GdPtBi (F-43m): calculated and measured properties

Net moment
- calculated, HSEsol: 2.344 μB/atom
- calculated, HSE06 hybrid DFT: 2.338 μB/atom
- calculated, r2SCAN meta-GGA: 2.336 μB/atom
- calculated, GGA-PBE: 2.332 μB/atom
- calculated, PW91+U: 2.337 μB/atom
- calculated, r2SCAN+rVV10: 0 μB/atom
- calculated, GGA-PBEsol: 2.334 μB/atom
- calculated, RPBE: 2.337 μB/atom
- measured: 2.167 μB (saturation moment per atom, single crystal, in a saturating field, 1.4 K, high-field magnetisation)

Highest zone-center phonon (calculated without LO-TO splitting)
- calculated, GGA-PBEsol: 131.4 cm⁻¹
- calculated, CHGNet 0.3.0 (machine-learned potential): 86.8 cm⁻¹
- measured: 140 cm⁻¹ (half-Heusler, single crystal, approximate, infrared-active transverse mode, 10-300 K, infrared reflectivity)

Lattice constant a
- calculated, GGA-PBE: 6.789 Å
- calculated, GGA-PBEsol: 6.684 Å
- measured: 6.68 Å (single crystal, X-ray diffraction)
- measured: 6.684 Å (single crystal, powder X-ray diffraction)